Computed values

- BeBrCl3Cu2 (Cm), biaxial ε∥ = -2.4%, (010) plane: PET-OMat-S (machine-learned potential) (remark: without LO-TO splitting) highest phonon wavenumber at q = 0 (without LO–TO splitting) 535 cm⁻¹
- copper indium aluminum telluride (CuIn4AlTe8) (P-42m): PBEsol (remark: without LO-TO splitting) highest phonon wavenumber at q = 0 (without LO–TO splitting) 309 cm⁻¹
- chalcopyrite As2SnZn, [001] axis strained uniaxially by -0.8%: PBEsol (remark: without LO-TO splitting) highest phonon wavenumber at q = 0 (without LO–TO splitting) 239 cm⁻¹
- PdMn3B2 (Fmm2): r2SCAN (remark: without LO-TO splitting) highest phonon wavenumber at q = 0 (without LO–TO splitting) 462 cm⁻¹
- CrB-type BV: PBEsol (remark: without LO-TO splitting) highest phonon wavenumber at q = 0 (without LO–TO splitting) 798 cm⁻¹
- TaRh2 (Cmmm), +0.8% biaxial strain in the (001) plane: PBEsol (remark: without LO-TO splitting) highest phonon wavenumber at q = 0 (without LO–TO splitting) 235 cm⁻¹
- BiSbSe2Te (Cm): LDA (remark: without LO-TO splitting) highest phonon wavenumber at q = 0 (without LO–TO splitting) 180 cm⁻¹ [experiment: BiSbSe2Te (alloy, R-3m): highest zone-centre phonon 186.6 cm⁻¹ (5 K, Raman)]
- BiF8MgSb (Cm): PET-MAD-S 1.6+D3(BJ) (machine-learned potential) (remark: without LO-TO splitting) highest phonon wavenumber at q = 0 (without LO–TO splitting) 536 cm⁻¹
- In2Al4P3As3 (P3m1), -2% biaxial strain in the (0001) plane: r2SCAN (remark: without LO-TO splitting) highest phonon wavenumber at q = 0 (without LO–TO splitting) 467 cm⁻¹
- scandium cobalt aluminum germanide (Sc3CoAl3Ge2) (P-62m), +1.5% biaxial strain in (10-10), no Poisson relaxation: r2SCAN (remark: without LO-TO splitting) highest phonon wavenumber at q = 0 (without LO–TO splitting) 378 cm⁻¹
- gallium aluminum arsenide (Ga2AlAs3) (P6_3mc): PBEsol (remark: without LO-TO splitting) highest phonon wavenumber at q = 0 (without LO–TO splitting) 374 cm⁻¹
- FeIr2Cd3 (P4/mmm): MACE-MPA-0 (machine-learned potential) (remark: not the ground state; without LO-TO splitting) highest phonon wavenumber at q = 0 (without LO–TO splitting) 190 cm⁻¹
- HfSe3TeTi (P3m1): rVV10 (remark: without LO-TO splitting) highest phonon wavenumber at q = 0 (without LO–TO splitting) 259 cm⁻¹
- magnesium platinum aluminum germanide (Mg3PtAl3Ge2) (P-62m): PBEsol (remark: without LO-TO splitting) highest phonon wavenumber at q = 0 (without LO–TO splitting) 342 cm⁻¹
- Ti-Fe-Co-Ga compound TiFeCoGa (F-43m): AM05 (remark: without LO-TO splitting) highest phonon wavenumber at q = 0 (without LO–TO splitting) 281 cm⁻¹
- Rb2AcBiS4 (P2/m), at 4 GPa: r2SCAN (remark: without LO-TO splitting) highest phonon wavenumber at q = 0 (without LO–TO splitting) 276 cm⁻¹
- Mn-Al-Sn compound MnAlSn (Pnma), biaxial ε∥ = -0.8%, (001) plane: HSE06 (remark: without LO-TO splitting) highest phonon wavenumber at q = 0 (without LO–TO splitting) 390 cm⁻¹
- Zn2SnGeN4 (I-4): r2SCAN (remark: without LO-TO splitting) highest phonon wavenumber at q = 0 (without LO–TO splitting) 720 cm⁻¹
- AlGa3N2P2 (Cm), +1.5% strain along the [010] axis, no transverse cell relaxation: r2SCAN (remark: without LO-TO splitting) highest phonon wavenumber at q = 0 (without LO–TO splitting) 568 cm⁻¹
- barium zinc bismuth phosphide (Ba2Zn4Bi3P) (C222), biaxial ε∥ = -1.5%, (001) plane: PET-MAD-S 1.6 (machine-learned potential) (remark: doubtful: it relaxed to a cell whose proportions differ from the given one's by over 8%; without LO-TO splitting) highest phonon wavenumber at q = 0 (without LO–TO splitting) 217 cm⁻¹
- AsI4Sb3Te4 (Cm): LDA (remark: without LO-TO splitting) highest phonon wavenumber at q = 0 (without LO–TO splitting) 191 cm⁻¹
- AgRhS2 (R-3m): PBEsol (remark: without LO-TO splitting) highest phonon wavenumber at q = 0 (without LO–TO splitting) 404 cm⁻¹
- Al4As6BIn (P3m1): r2SCAN (remark: without LO-TO splitting) highest phonon wavenumber at q = 0 (without LO–TO splitting) 616 cm⁻¹
- V-W-Ir-Pt compound VWIrPt (Pmmm): PBEsol (remark: without LO-TO splitting) highest phonon wavenumber at q = 0 (without LO–TO splitting) 242 cm⁻¹
- calcium lead telluride (Ca4PbTe5) (I4/mmm): r2SCAN (remark: without LO-TO splitting) highest phonon wavenumber at q = 0 (without LO–TO splitting) 187 cm⁻¹
- yttrium zirconium nitride (YZr2N3) (I4/mmm), biaxial ε∥ = +1%, (001) plane: r2SCAN (remark: without LO-TO splitting) highest phonon wavenumber at q = 0 (without LO–TO splitting) 506 cm⁻¹
- MgS2SeZn2 (P3m1): PBEsol (remark: without LO-TO splitting) highest phonon wavenumber at q = 0 (without LO–TO splitting) 357 cm⁻¹
- AgGa3As2Se2 (P-4m2), +2.4% biaxial strain in the (110) plane, other dimensions held: PET-MAD-S 1.6+D3(BJ) (machine-learned potential) (remark: without LO-TO splitting) highest phonon wavenumber at q = 0 (without LO–TO splitting) 263 cm⁻¹
- N2OZr2 (I4/mmm): PET-MAD-S 1.6 (machine-learned potential) (remark: without LO-TO splitting) highest phonon wavenumber at q = 0 (without LO–TO splitting) 729 cm⁻¹
- AsCa4P11 (P1): HSE06 (remark: without LO-TO splitting) highest phonon wavenumber at q = 0 (without LO–TO splitting) 488 cm⁻¹
- STeW (P-6m2): HSE06+D3(BJ) (remark: without LO-TO splitting) highest phonon wavenumber at q = 0 (without LO–TO splitting) 436 cm⁻¹
- ZrTaNb2Ge2 (P4mm): PET-OMat-S (machine-learned potential) (remark: without LO-TO splitting) highest phonon wavenumber at q = 0 (without LO–TO splitting) 298 cm⁻¹